Computed values

[PBE0] rock-salt LaN (space group Fm-3m): calculated direct band gap = 1.42 eV
[rVV10] α-chromium(III) oxide: c33 = 320 GPa, c44 = 138 GPa, c66 = 89.9 GPa [measured: C33 362 GPa (eskolaite, 298 K), C44 159 GPa (single crystal)]
[DFT-LDA] orthorhombic antimony triselenide (remark: without LO-TO splitting): maximum zone-center phonon frequency (no LO-TO splitting) = 214 1/cm [measured: highest zone-centre phonon 213 cm⁻¹ (at 300 K, by Raman spectroscopy, on a single crystal)]
[rVV10] sphalerite zinc selenide: c33 = 77.8 GPa, c44 = 35.4 GPa, c66 = 35.4 GPa [measured: C44 44.1 GPa (298 K)]
[RPBE] Lu2O3 (space group Ia-3): V/N = 15 A^3/atom [measured: volume 14.04 Å³/atom (diffraction)]
[PBE+D3] ruthenium sesquisilicide (space group Pbcn): V/N = 14 A^3/atom [measured: volume 13.45 Å³/atom (diffraction)]
[B3LYP] thorium oxytelluride (space group P4/nmm), at the r2SCAN geometry (remark: it relaxed far from the starting structure): calculated band gap = 2.0 eV [measured: optical gap 1.45 eV (at an unstated temperature, by optical absorption, on a single crystal)]
[OFR2] CsCl-type TiOs: V/N = 14 A^3/atom [measured: volume 14.61 Å³/atom (diffraction)]
[HSE06+D3] monoclinic cupric oxide (space group C2/c): V/N = 10 A^3/atom [measured: volume 10.13 Å³/atom (diffraction)]
[revPBE] thulium orthoferrite (space group Pnma) (remark: in its own antiferromagnetic order; 4f moments left out): magnetic moment per atom = 0.0 μB/atom
[r2SCAN with its own U and V] orthorhombic PdSe2 (space group Pbca), on the r2SCAN+rVV10 structure: calculated band gap = 0.6 eV [measured: band gap 0.4 eV (thermal gap)]
[r2SCAN+U] gillespite I (BaFeSi4O10): c33 = 93.6 GPa, c44 = 18.7 GPa, c66 = 47.1 GPa
[revPBE] tetragonal europium orthovanadate (space group I4_1/amd): E_f = -2.6 eV atom⁻¹
[optB88-vdW] tetragonal scheelite BiVO4 (space group I41/a): V/N = 13 A^3/atom [measured: BiVO4 (Pbcn): volume 13.51 Å³/atom (diffraction)]
[vdW-DF3-opt2] tetragonal tungsten disilicide (space group I4/mmm): unit-cell parameter a = 3.221 Å, unit-cell parameter c = 7.850 Å [measured: a = 3.211 Å]
[HSE06, corrected for spin-orbit coupling] CsCl-type thallium(I) bromide (space group Pm-3m): calculated direct band gap = 2.46 eV [measured: smallest direct gap 3.02 eV (CsCl structure, 4.2 K, X6+ to X6-)]
[RPBE] δ-aluminium oxyhydroxide (space group Pmn2_1): bulk modulus = 122 GPa [measured: bulk modulus 162.9 GPa (single crystal, Brillouin scattering)]
[vdW-DF-cx] rutile-type nickel(II) fluoride: c33 = 209 GPa, c44 = 40.4 GPa, c66 = 96.0 GPa [measured: C33 220.8 GPa (300 K, ultrasonic pulse superposition), C44 46.5 GPa (300 K, ultrasonic pulse superposition), C66 99.4 GPa (300 K, ultrasonic pulse superposition)]
[DFT-LDA] ZnWO4 (space group P2/c): ε∞ = 5.54
[HSE] AgAsSe2 (space group R-3m), at the r2SCAN geometry: calculated direct band gap = 1.23 eV [measured: AgAsSe2 (rocksalt (B1), Fm-3m): band gap 0.9 eV]
[HSE] L12 LuPd3: unit-cell parameter a = 4.066 Å [measured: a = 4.029 Å (diffraction)]
[GGA-PBE] tetratitanium heptoxide (space group P-1): E_f = -3.0 eV atom⁻¹ [measured: formation enthalpy -3389.6 kJ/mol (298 K)]
[HSE] Ni31Si12 (space group P321): E_f = -0.5 eV atom⁻¹ [measured: formation enthalpy -1850 kJ/mol]
[BLYP] rock-salt CrN (space group Fm-3m): V/N = 9 A^3/atom [measured: volume 8.92 Å³/atom (diffraction)]